First-principles data

Formula	Symmetry	System	Method	Remark	Result	measured
SnY	Cmcm, no. 63	-	PBEsol	-	volume 27 Å³ per atom	-
Pd2B	Pnnm	-1% uniaxial strain along [001]	PBEsol	-	computed band gap 0.0 eV	-
AlGa3In2Sb6	P3m1, no. 156	-	PET-MAD-S 1.6 (machine-learned potential)	without LO-TO splitting	top optical phonon 316 cm⁻¹	-
Li9NS3	Pm-3m, no. 221	-	PET-OMat-S (machine-learned potential)	-	energy of formation -1.1 eV per atom	-
SnGe3Si6	R3m	-	PBEsol	-	energy of formation 0.1 eV per atom	-
TaTiMo3	I4mm	-	LAK	-	volume 17 Å³ per atom	-
Cr3Si-type PtTi3	-	(111) biaxial strain, ε = -1%	HSE06	-	volume 16 Å³ per atom	unstrained PtTi3 (Pm-3n): volume 15.91 Å³/atom (diffraction)
hexagonal Li3Sb	P63/mmc	-	BEEF-vdW	-	energy of formation -0.6 eV per atom	-